Computed values

copper(II) metaarsenite (space group #135) | revPBE+D3 | K_0 36 GPa
spinel cadmium chromite | BEEF-vdW | volume 12 A^3/atom; vs experimental value: volume 11.34 Å³/atom (diffraction)
Ag2GeS3 (space group #36) | r²SCAN | a-axis length 11.808 Å | unit-cell parameter b 7.053 Å | c 6.448 Å; vs experimental value: a = 11.788, b = 7.075, c = 6.343 Å (300 K, synchrotron powder XRD, on the paper's own axes)
PtPr (space group #62) | AM05 | a-axis length 7.302 Å | unit-cell parameter b 4.573 Å | c 5.682 Å
yttrium chromate(V) (space group #141) | BLYP | Cr spin moment 0.75 μ_B
iron oxychloride (space group #59) | PBE0 | ΔE_f -1.5 eV/atom; vs experimental value: formation enthalpy -411 kJ/mol (powder, 298.15 K, HCl solution calorimetry)
vanadyl molybdate (space group #85) | revPBE+D3 (remark: D3 may have made this false) | calculated electronic band gap 0.8 eV; vs experimental value: optical gap 0.9 eV (direct allowed extrapolation, lower of two edges, photoacoustic spectroscopy)
Bi2I4O13 (space group #19), r²SCAN-relaxed geometry | HSE06 with spin-orbit coupling | calculated minimum direct band gap 4.00 eV